crystal & space group & case & expt. & method & remark & result \\
\hline
Co$_5$CuO$_8$ & F$\bar{4}$3m & - & - & DFT (PBE) & doubtful & density of electronic states g(E) within roughly 0.4 eV on either side of the Fermi level 0.438 states/eV per atom; spin polarization near the Fermi level -29.70 % \\
potassium tetrachloropalladate & P4/mmm & ε$_{biax}$ = -0.75% in the (001) plane & - & rev-vdW-DF2 & - & wavenumber of the lowest-lying optical phonon at the Brillouin zone centre (negative if imaginary) 87.59 cm-1 \\
Co$_6$NbW & P4/mmm & ε$_{biax}$ = +2.4% in the (001) plane & - & r2SCAN meta-GGA & - & unit-cell parameter a 3.667 Å; c-axis length 7.002 Å; density 11.12 g cm⁻³; mean nearest-neighbour distance 2.520 Å; shortest center-to-vertex distance in the Co coordination polyhedron 2.505 Å; largest Co–ligand distance in the first coordination shell 2.593 Å \\
I$_6$In$_2$ScTl & Fm$\bar{3}$m & under an applied pressure of 8 GPa & - & r²SCAN+rVV10 & - & computed band gap 1.12 eV \\
tetragonal Ruddlesden-Popper Sr3Hf2O7 & I4/mmm & at 5 GPa & - & DFT (PBE) & - & volumetric strain -3.353 % \\
ZrPtSi & P4222 & +1% uniaxial strain along [100] & - & PET-OMAD-S (machine-learned potential) & - & strain energy 0.234 meV per atom; uniaxial stress (tension positive) 0.470 GPa \\
I$_2$MoP$_2$V & P$\bar{6}$m2 & - & - & r²SCAN+rVV10 & - & magnetic moment per atom 0.50 Bohr magnetons per atom \\
Cl$_4$CsSc & P4$_2$/nmc & - & - & DFT (PBEsol) & - & harmonic average of the effective mass of holes over crystal directions 2.011 m₀ \\
CSn$_3$ & P3m1 & - & - & vdW-DF-C09 & - & heat of formation 0.54 eV/atom \\
In2GaAlO6 & No. 146 & - & - & DFT (PBEsol) & - & heat of formation -2.01 eV/atom \\
ordered Sc$_{0.5}$Ga$_{0.5}$N & P$\bar{4}$m2 & - & - & HSEsol & - & computed minimum direct band gap 4.013 eV \\
ordered Ta$_{0.5}$Nb$_{0.5}$P & P$\bar{6}$m2 & - & - & PET-OMat-S (machine-learned potential) & - & wavenumber of the lowest-lying optical phonon at the Brillouin zone centre (negative if imaginary) 178.9 cm-1 \\
Cs2HgBiCl6 & P4/mmm & - & - & r2SCAN meta-GGA & - & computed band gap 0.00 eV \\
disilicon dinitride oxide & Cmc2$_1$ & uniaxial strain ε = +1.2% along [100] & - & DFT (PBE) & - & harmonic average of the effective mass of holes over crystal directions 2.117 m₀ \\
ordered CdTe$_{0.5}$Se$_{0.5}$ & P$\bar{4}$m2 & ε$_{biax}$ = -4.5% in the (001) plane & - & bond-order (force field) & - & cell volume per atom 29.4 Å³/atom \\
AgLiSe & P4/nmm & ε$_{biax}$ = +2% in the (001) plane & - & PBE0 & - & computed band gap 1.83 eV \\
AlLa$_2$O$_6$Sc & P4/mmm & - & - & HSE06 hybrid DFT & - & computed minimum direct band gap 4.370 eV \\
LiNaNbO$_6$Ta & R3 & - & - & MACE-MPA-0 (machine-learned potential) & - & wavenumber of the lowest-lying optical phonon at the Brillouin zone centre (negative if imaginary) 122.5 cm-1 \\
infinite-layer CaCoO$_2$ & P4/mmm & uniaxial strain ε = -1.6% along [100] & - & SevenNet-l3i5 (machine-learned potential) & - & strain energy 0.628 meV per atom; uniaxial stress (tension positive) -1.099 GPa \\
Au$_2$In & Amm2 & ε$_{biax}$ = +3% in the (001) plane & - & optB88-vdW & - & computed band gap 0.00 eV \\
tantala & C2/m & - & Ta2O5 (Amm2): band gap = 4.0 eV (powder, diffuse reflectance) & PBE+U & - & computed minimum direct band gap 3.323 eV \\
barium iodide & Pnma & - & - & PET-OMat-S+D3(BJ) (machine-learned potential) & - & wavenumber of the lowest-lying optical phonon at the Brillouin zone centre (negative if imaginary) 25.60 cm-1 \\
As$_2$Cs$_2$Fe$_2$O$_9$ & P$\bar{1}$ & - & - & PBE+U & - & magnetic moment per atom 0.00 Bohr magnetons per atom \\
Ag$_2$Al$_3$Co$_2$In$_3$ & Pm & ε$_{biax}$ = -4.5% in the (001) plane & - & DFT (PBEsol) & doubtful & strain energy 31.96 meV per atom \\
VTaO4 & Cmmm & +2.4% uniaxial strain along [001] & - & r2SCAN meta-GGA & - & magnetic moment per atom 0.33 Bohr magnetons per atom \\
2H-SiC & P63mc & started as wurtzite & - & GFN1-xTB (tight binding) & - & total energy with respect to the R3m structure 25.33 meV per atom \\
S$_4$Se$_3$Zn$_7$ & R3m & ε$_{biax}$ = -0.8% in the (0001) plane & - & Stillinger-Weber (force field) & - & strain energy 1.133 meV per atom; average in-plane stress (σ$_{xx}$ + σ$_{yy}$)/2 (tensile > 0) -1.092 GPa \\
L10 CoPt & P4/mmm & under an applied pressure of 3 GPa & CoPt (P4/mmm) at ambient pressure: volume = 13.34 Å³/atom (diffraction) & PET-OMat-S (machine-learned potential) & - & cell volume per atom 13.1 Å³/atom \\
cadmium(II) chloride & - & 2D slab, biaxial in-plane strain ε = -1% & - & vdW-DF2 & - & E$_{vac}$ − E$_{VBM}$ 8.43 eV \\
ReVS4 & #187 & +3% equibiaxial strain in (0001), other strain components zero & - & DFT-LDA & - & density of electronic states g(E) within roughly 0.2 eV on either side of the Fermi level 0.866 states/eV per atom \\
ordered W$_{0.5}$Mo$_{0.5}$N & Pmm2 & uniaxial strain ε = +1% along [100] & - & revTPSS & - & mean Fermi speed 5.296 10⁵ m/s \\
TiIrCo2 & P4/mmm & +1% biaxial strain in the (110) plane & - & MACE-MPA-0 (machine-learned potential) & - & strain energy 2.891 meV per atom; average in-plane stress (σ$_{xx}$ + σ$_{yy}$)/2 (tensile > 0) 3.595 GPa \\